{"formula": "La₂Pd₆Sb", "sg": "Fm3̄m", "xc": "r2SCAN meta-GGA", "volume [Å³/atom]": 21}
{"formula": "Zr₁₀RhSb₅", "sg": "I422", "xc": "r2SCAN meta-GGA", "density [g/cm³]": 7.76, "energy above competing phases [meV/atom]": 11, "cohesive energy [eV/atom]": 5.47, "states at Fermi level [per eV per atom]": 0.65}
{"formula": "CsErCdTe₃", "sg": "Cmcm", "case": "(010) face", "xc": "r2SCAN meta-GGA", "surface energy [J/m2]": 0.2}
{"formula": "ZnAlON", "sg": "Pca2₁", "xc": "r2SCAN meta-GGA", "volume [Å³/atom]": 11}
{"formula": "LuSb₃O₆", "sg": "R3̄", "xc": "r2SCAN meta-GGA", "highest vibration at Γ, without the longitudinal shift [cm⁻¹]": 687, "scattering efficiency of the strongest Raman line between 120 and 400 cm⁻¹ [10⁻⁹ per cm and steradian]": 355.2, "share of the strongest Raman line between 120 and 400 cm⁻¹ in the spectrum's area [%]": 10, "scattering efficiency of all the Raman lines between 120 and 400 cm⁻¹, longitudinal ones aside [10⁻⁹ per cm and steradian]": 1638.7}
{"formula": "langasite-type CTGS", "xc": "TASK", "calculated band gap [eV]": 5.6}
{"formula": "Pt₃S₂", "sg": "R32", "xc": "r2SCAN meta-GGA", "density [g/cm³]": 12.63, "energy above competing phases [meV/atom]": 390, "cohesive energy [eV/atom]": 4.64, "states at Fermi level [per eV per atom]": 0.40}
{"formula": "Fe₄CoAl₂", "sg": "R3̄m", "xc": "r2SCAN meta-GGA", "density [g/cm³]": 6.68, "energy above competing phases [meV/atom]": 54, "cohesive energy [eV/atom]": 4.58, "states at Fermi level [per eV per atom]": 0.53}
{"formula": "Sc₅SiTe₅", "sg": "C2/m", "case": "(001) face", "xc": "r2SCAN+rVV10", "surface energy [J/m2]": 0.7}
{"formula": "alpha2-trititanium aluminide", "xc": "r2SCAN meta-GGA", "shear modulus [GPa]": 65, "Young's modulus [GPa]": 165, "measured": "shear modulus 59 GPa, Young's modulus 145 GPa (α2)"}
{"formula": "CsNaS", "sg": "P4/nmm", "xc": "r2SCAN+rVV10", "energy of formation [eV/atom]": -1.3}
{"formula": "stannite CuZn2GaSe4", "sg": "I-42m", "xc": "r2SCAN meta-GGA", "shear modulus [GPa]": 31, "Young's modulus [GPa]": 81}
{"formula": "ordered Mg₀.₂₅Cd₀.₇₅S", "sg": "P4̄3m", "xc": "HSE06 hybrid DFT", "calculated band gap [eV]": 2.6}
{"formula": "ScSb₃Te₆", "sg": "R3̄m", "case": "(0001) face", "xc": "r2SCAN+rVV10", "surface energy [J/m2]": 0.1}
{"formula": "Ca₈N₅", "sg": "F4̄3m", "case": "(311) face", "xc": "r2SCAN meta-GGA", "surface energy [J/m2]": 0.8}
{"formula": "barium selenite (BaSeO₃)", "sg": "P2₁/m", "xc": "HSE06, on the structure from r2SCAN+rVV10, of the electrons alone, at long wavelengths", "birefringence in HSE06": 0.096, "refractive index in HSE06": 1.772}
{"formula": "Pd₃Se₄", "sg": "R3̄m", "xc": "r2SCAN meta-GGA", "phonon-limited resistivity at 300 K along the best direction in r2SCAN, with any correction for spin-orbit coupling [μΩ cm]": 18.35}
{"formula": "ordered MgSe₀.₈S₀.₂", "sg": "Cmc2₁", "case": "temperature: 900, bands: hse06, carriers: electrons, doping: 19", "xc": "strained cells' levels (r2SCAN, without spin-orbit coupling)", "electrons' deformation potential [eV]": 3.2}
{"formula": "AgCd₂AlTe₄", "sg": "I4̄2m", "xc": "HSE06+D3", "energy of formation [eV/atom]": -0.4}
{"formula": "Fe₃Co₄Al", "sg": "Im3̄m", "case": "(110) face", "xc": "r2SCAN meta-GGA", "surface energy [J/m2]": 2.6}
{"formula": "Zr₁₀In₃Bi₃", "sg": "P6̄2m", "case": "(101̄0) face", "xc": "r2SCAN+rVV10", "work function [eV]": 4.2}
{"formula": "Cd₅Ga₂Se₈", "sg": "I4̄m2", "xc": "AMSET without the carriers' screening of phonons (r2SCAN's bands fitted to HSE06's, with spin-orbit coupling)", "share of polar phonons in the pure crystal's scattering of electrons at 600 K [%]": 97, "ratio of the best axis's peak power factor with electrons at 600 K by AMSET to the worst axis's at that doping": 1.1, "peak power factor with electrons at 600 K by AMSET along the best axis [μW/(cm K²)]": 3.7, "conductivity with 10¹⁹ electrons per cm³ at 600 K by AMSET [S/cm]": 136, "mobility with 10¹⁹ electrons per cm³ at 600 K by AMSET [cm²/(V s)]": 85}
{"formula": "PrZn₂Ga₂", "sg": "I4/mmm", "case": "(103) face", "xc": "r2SCAN meta-GGA", "surface energy [J/m2]": 1.1}
{"formula": "ZnScGaO₄", "sg": "P4₃22", "xc": "at 0 K, r2SCAN+rVV10", "largest clamped Pockels coefficient r [pm/V]": 0.02, "largest clamped n³r [pm/V]": 0.10, "clamped n³r over the permittivity along the field in the best direction [pm/V]": 0.01}
{"formula": "P₂TeSe₂", "sg": "C2/m", "xc": "r2SCAN+rVV10", "volume [Å³/atom]": 25}
{"formula": "LuPtAu₂", "sg": "Pmmn", "xc": "r2SCAN meta-GGA", "energy of formation [eV/atom]": -0.8}
{"formula": "Ti₅VC₃", "sg": "C2/m", "xc": "r2SCAN meta-GGA", "net moment [μB/atom]": 0.0}
{"formula": "BeZnGe₂Sb₄", "sg": "I4̄2m", "xc": "HSE06 hybrid DFT", "net moment [μB/atom]": 0.0}
{"formula": "Ag₂Al₂Te₃Se", "sg": "C2", "xc": "perturbation theory (r2SCAN)", "electronic permittivity, as AMSET was given it": 7.3}
{"formula": "Tb₂CoGa₈", "sg": "P4/mmm", "xc": "r2SCAN, with independent particles", "film's extinction coefficient k at 193 nm": 2.38, "film's refractive index n at 193 nm": 1.25, "thickness for an optical density of 3 at 193 nm [nm]": 46}
{"formula": "scandia (Sc₂O₃)", "sg": "R3̄c", "xc": "PBE0", "energy of formation [eV/atom]": -3.7, "measured": "Sc2O3 (Ia-3): formation enthalpy -1918.8 kJ/mol (298 K)"}
{"formula": "CuRh2Te4", "sg": "C2/m", "xc": "r2SCAN meta-GGA", "density [g/cm³]": 8.24, "energy above competing phases [meV/atom]": 49, "cohesive energy [eV/atom]": 3.76, "states at Fermi level [per eV per atom]": 0.31}